Ni was studied in PBEsol, where its volume per atom equals 10.4 Å^3/atom. Experiment gives Ni (Fm-3m) a volume of 10.94 Å³/atom (293 K, diffraction). Nb3SbO10 (Cm) was studied in SevenNet-0 (machine-learned potential), where its K0 equals 90 GPa. A Cl-on-O substitution (Cl_O) (site 2 of 3) in Te2GeO6 (P2_1/c) (1 out of 24) was studied in r2SCAN (remark: doubtful: it includes the strain energy of another functional's geometry), where its substitutional energy equals 2.39 eV. Within PBE, PbEuTe2 (R-3m) is found to have a highest spin magnetic moment among all atomic sites of 6.641 μB.